Calculated properties

| Crystal | Space group | Case | Method | Remark | Result | measured |
|---|---|---|---|---|---|---|
| NpBr3 | P63/m | +2.4% biaxial strain in the (0001) plane, other dimensions held | HSE03 | - | computed electronic band gap 3.08 eV | - |
| W₆PtCu | #123 | - | EAM (force field) | - | compression modulus 149 GPa | - |
| FeCo₂Ni | #119 | (001) plane strained biaxially by -1.6% | DFT (LDA) | - | atomic volume 10.1 A^3/atom | - |
| Sc₄ZrFe₅ | #123 | under an applied pressure of 6 GPa | HSEsol | doubtful | computed electronic band gap 0.00 eV | - |
| Zn₇PbSe₇Te | #156 | - | PET-OMAD-S (machine-learned potential) | without LO-TO splitting | maximum zone-center phonon frequency (no LO-TO splitting) 231 cm⁻¹ | - |
| Pb5Se4Te | I4/m | - | SOGGA | - | Hill-averaged shear modulus GH 28.88 GPa; E_Hill 73.26 GPa; C11 123.7 GPa; C12 26.93 GPa; C13 9.69 GPa; C33 134.4 GPa | - |
| Na₄Co₃IrTe₈ | #166 | - | DFT (PBEsol) | - | atomic volume 27.6 A^3/atom | - |
| Ti₃Fe₂Pt | #123 | - | hybrid DFT (HSE06) | - | computed electronic band gap 0.00 eV | - |
| Pd₂AuCuSn₄ | #164 | - | DFT (r2SCAN) | - | density ρ 9.694 g/cm3; average nearest-neighbor distance 2.698 Å; unit-cell edge length a 4.142 Å; lattice parameter c 10.93 Å; mean bond length between the Pd site and its 8 nearest neighbours 2.740 Å | - |
| Ir3Si2 | P-3m1 | - | r2SCAN+rVV10 | - | electronic density of states near the Fermi level (within about 0.2 eV) 0.194 states/eV per atom | - |
| Rb₂SCl₄ | #139 | - | hybrid DFT (HSE06) | - | atomic volume 33.8 A^3/atom | - |
| RhCu₃Al₄ | #123 | - | MACE-MPA-0 (machine-learned potential) | - | atomic volume 13.2 A^3/atom | - |
| CaMgSn2O6 | Pmn21 | - | DFT (r2SCAN) | - | atomic volume 11.7 A^3/atom | - |
| Y2AuPd3 | P4mm | - | r2SCAN+SOC | doubtful | electronic density of states near the Fermi level (within about 0.2 eV) 0.394 states/eV per atom | - |
| H3CdSCl3 | Pm | - | DFT (LDA) | doubtful: it relaxed to a cell whose proportions differ from the given one's by over 8% | formation enthalpy -0.85 eV/atom | - |
| RuIrNi₃Al₅ | #99 | (001) plane strained biaxially by +3% | DFT (PBEsol) | - | atomic volume 12.7 A^3/atom | - |
| Mg₂Pb₅S₅Se₂ | #160 | - | PET-OMAD-S (machine-learned potential) | without LO-TO splitting | maximum zone-center phonon frequency (no LO-TO splitting) 293 cm⁻¹ | - |
| α-GeSe | - | +0.75% axial strain in the [010] direction | r2SCAN+rVV10 | - | atomic volume 23.7 A^3/atom | unstrained GeSe (Pnma): volume = 22.57 Å³/atom (diffraction) |
| Pb₂ZrO₄ | #139 | keeping the Ba₂ZrO₄ lattice | hybrid DFT (HSE06) | - | computed smallest direct gap 2.787 eV | - |
| NiRh2S4 | Fd-3m | - | PET-OMat-S (machine-learned potential) | - | formation enthalpy -0.48 eV/atom | - |
| SrMg2Hg6 | Immm | +2.4% biaxial strain in the (001) plane | hybrid DFT (HSE06) | - | atomic volume 26.1 A^3/atom | - |
| LaH₂Br | #166 | - | DD-r2SCANH | - | computed smallest direct gap 4.256 eV | - |
| BaCa2NP | P4/mmm | - | DFT (LDA) | - | computed electronic band gap 0.00 eV | - |
| delafossite YCuO₂ | #166 | (10-10) plane strained biaxially by +1.2% | QSGW | - | computed electronic band gap 5.26 eV | unstrained YCuO2 (phase not stated): optical gap = 3.5 eV |
| Y₃MnAl₃Pb₂ | #189 | - | DFT (r2SCAN) | - | electronic density of states near the Fermi level (within about 0.2 eV) 0.524 states/eV per atom; spin polarization near EF -19.83 %; maximum spin magnetic moment on a single atom 3.337 μB | - |
| AuAg₆ | #166 | - | AM05 | - | electronic density of states near the Fermi level (within about 0.2 eV) 0.283 states/eV per atom | - |
| C₁₄H₁₄N₄O₄ | #2 | - | vdW-DF3-opt2 | - | computed electronic band gap 1.58 eV | - |
| Ta₂WNbSe₈ | #187 | - | r2SCAN+D3(BJ) | - | formation enthalpy -0.85 eV/atom | - |
| HfZr4C4As | I4/mmm | - | SCAN | - | electronic density of states near the Fermi level (within about 0.2 eV) 0.186 states/eV per atom | - |
| Ag2ZnO4 | Fd-3m | on the lattice of Cu2ZnO4 | DFT (PBEsol) | doubtful: a missing or small moment may come from starting with too little spin, or none | computed electronic band gap 0.00 eV | - |
| Fe11Si5 | Pm-3m | - | hybrid DFT (HSE06) | - | electronic density of states near the Fermi level (within about 0.4 eV) 0.406 states/eV per atom; spin polarization near EF -46.33 %; maximum spin magnetic moment on a single atom 3.082 μB | - |
| NaCuC₂ | #123 | - | r2SCAN+D3(BJ) | - | average electron effective mass 0.33 m0 | - |